Compound, Space group, Case, Method, Remark, Net moment [μB/atom], experimental value
trigonal MnCo3Al2, "P-3m1, #164", "+3% uniaxial deformation along [0001], cell otherwise fixed", GGA-PBEsol, -, 0.69, -
cubic VMnFeGa, "F-43m, #216", "+3.6% uniaxial deformation along [111], cell otherwise fixed", r2SCAN meta-GGA, doubtful, 1.10, "unstrained VMnFeGa (alloy, disordered L2_1-type Heusler, Fe/Mn mixed 50:50, Fm-3m): saturation moment per atom = 0.23 μB (5 K, isothermal magnetization)"
trigonal CrVZrN3, "P3m1, #156", +1.5% (0001) biaxial strain, DFT-LDA, -, 0.29, -
tetragonal MgV4Co5, "P4/mmm, #123", -, r2SCAN meta-GGA, -, 0.72, -
hexagonal Gd2O3, P-3m1, -, DD-r2SCANH, -, 2.80, -
cubic Ti2Co6B, "Fm-3m, #225", -, TM, -, 0.32, -
rhombohedral NaLi2CrF6, "R-3, #148", in the NaLi2MoF6 lattice, MS1, -, 0.30, -
orthorhombic NiTa2O6, "Cmmm, #65", -, rMGGAC, not the ground state, 0.22, -